According to HSE, In2ScLaO6 (P-6m2) has a theoretical minimum direct band gap of 3.012 eV.
At the GW (G0W0@PBEsol) level, SnSSe (C2/m) (uniaxial [010] strain of +2%) shows a theoretical minimum direct band gap of 1.370 eV.
According to DFT-LDA, rocksalt CaO (Fm-3m) has a theoretical minimum direct band gap of 3.845 eV. When it is measured, the smallest direct gap is 6.88 eV (NaCl type, single crystal, 2 K, direct gap at X point).
According to HSE, wurtzite GaN (P63mc) has a theoretical minimum direct band gap of 2.938 eV. Experimentally, it has a band gap of 3.5 eV (wurtzite).
According to HSE, Cu2MgHfO4 (P-3m1) (on the lattice of Cu2CdHfO4) has a theoretical minimum direct band gap of 0.633 eV.
At the HSE level, AgCuS (Cmcm) (remark: doubtful: the step to a band edge, which was taken from another method's bands, may not hold here) shows a theoretical minimum direct band gap of 1.021 eV. Measurements on AgCuS (room-temperature orthorhombic (beta), Cmc21) find a band gap of 0.9 eV (optical diffuse reflectance).
According to HSE06@PBE, wurtzite MgO has a theoretical minimum direct band gap of 5.150 eV. In experiments on MgO (Fm-3m), the band gap is 7.8 eV (direct).
At the HSE06@PBE level, InAl3O6 (Cm) (lattice parameters set to GaAl3O6 values) shows a theoretical minimum direct band gap of 4.617 eV.
At the GGA-PBEsol level, Mg3Zn2O5 (I4/mmm) shows a theoretical minimum direct band gap of 3.064 eV.
At the WC level, a freestanding sheet of ScSnSbS4 shows a theoretical minimum direct band gap of 1.004 eV.
According to DFT-LDA, Li2CdSiSe4 (I-4) (+2.4% isotropic strain within the (001) plane) has a theoretical minimum direct band gap of 2.370 eV.
At the GLLB-SC level, Nb2O5 (I4/mmm) (under 2 GPa pressure) shows a theoretical minimum direct band gap of 3.037 eV. Experimentally, Nb2O5 (orthorhombic, Pbam) at ambient pressure has a band gap of 3.5 eV.
At the PW91 level, In2AlGaO6 (R3) (-3% isotropic strain within the (0001) plane) shows a theoretical minimum direct band gap of 2.220 eV.
At the PBE0@PBE level, InGaSSe (P3m1) (-2.4% isotropic strain within the (0001) plane) shows a theoretical minimum direct band gap of 2.473 eV.
At the TPSS level, Ge2Si3 (C2/m) (lattice parameters set to Sn2Si3 values) shows a theoretical minimum direct band gap of 0.363 eV.
According to revPBE, a sheet of ZrSn3S4Se4 has a theoretical minimum direct band gap of 0.828 eV.
According to HSE06@PBE, InAlO3 (R32) (-2% biaxial strain in the (10-10) plane) has a theoretical minimum direct band gap of 4.660 eV.
According to AM05, Sc3Al2BN6 (P3m1) has a theoretical minimum direct band gap of 2.670 eV.
According to GGA-PBE, HfGeSi2O8 (Pm) has a theoretical minimum direct band gap of 1.983 eV.
According to PBEsol+D3(BJ), InTe (P63/mmc) has a theoretical minimum direct band gap of 0.224 eV. Experimentally, InTe (P63/mmc) has a band gap of 1.8 eV (film, 2 layers, scanning tunnelling spectroscopy).
At the PBE0@PBE level, W3MoS8 (P-6m2) shows a theoretical minimum direct band gap of 2.734 eV. As measured, Mo0.25W0.75S2 (alloy, P63/mmc) has a band gap of 2.27 eV (1 layer, 300 K, scanning tunnelling spectroscopy).
At the GW (G0W0@PBE) level, cubic perovskite PbSnO3 (Pm-3m) shows a theoretical minimum direct band gap of 3.886 eV. In experiments on PbSnO3 (Fd-3m), the band gap is 2.8 eV (powder, UV-vis diffuse reflectance).
According to HSE06@PBE, wurtzite LiCl has a theoretical minimum direct band gap of 7.184 eV. When LiCl (Fm-3m) is measured, the band gap is 9.4 eV.
At the HSE06@PBE level, InGaAl2N4 (P-6m2) (under 8 GPa pressure) shows a theoretical minimum direct band gap of 3.199 eV.
According to DFT-LDA, marcasite-type RuP2 (Pnnm) has a theoretical minimum direct band gap of 0.967 eV.
At the HSE level, Cd5Se4Te (I-4m2) shows a theoretical minimum direct band gap of 1.250 eV. In experiments on CdSe0.8Te0.2 (alloy, P63mc), the band gap is 1.56 eV (film, optical absorption).
At the HSE level, AgCdVO4 (Pnma) shows a theoretical minimum direct band gap of 3.534 eV.
At the HSE06@PBE level, KLaSiS4 (P21/m) (+2.4% biaxial strain parallel to (001), zero out-of-plane strain) shows a theoretical minimum direct band gap of 4.113 eV.
According to optB88-vdW, Li3CuB4C4 (P2/m) has a theoretical minimum direct band gap of 0.485 eV.
At the DFT-LDA level, GeScSb3S7 (P3m1) (-3% uniaxial deformation along [0001], cell otherwise fixed) shows a theoretical minimum direct band gap of 0.292 eV.
According to HSE06@PBE, Pb2HfZrO6 (P4/mmm) (under 16 GPa pressure) has a theoretical minimum direct band gap of 3.498 eV.
At the GGA-PBEsol level, Ba3HfSn2O9 (P4/mmm) (lattice parameters set to Sr3HfSn2O9 values) shows a theoretical minimum direct band gap of 2.305 eV.